Cd3Zn5S8 [P3m1] / PBEsol+D3 (remark: doubtful: it includes the strain energy of another functional's geometry) / enthalpy of formation: -0.8 eV per atom
SrCa3Ag6Ga2 [R3m] / HSE06 / enthalpy of formation: -0.3 eV per atom
AgGa3As2Te2 [P-4m2] / MS2 (remark: doubtful: it includes the strain energy of another functional's geometry) / enthalpy of formation: -0.3 eV per atom
Th3P4 [R-3m] / HSE06 / calculated band gap: 0.2 eV; vs experiment: Th3P4 (I-43d): band gap 0.44 eV (experimental value quoted from Schoenes et al.)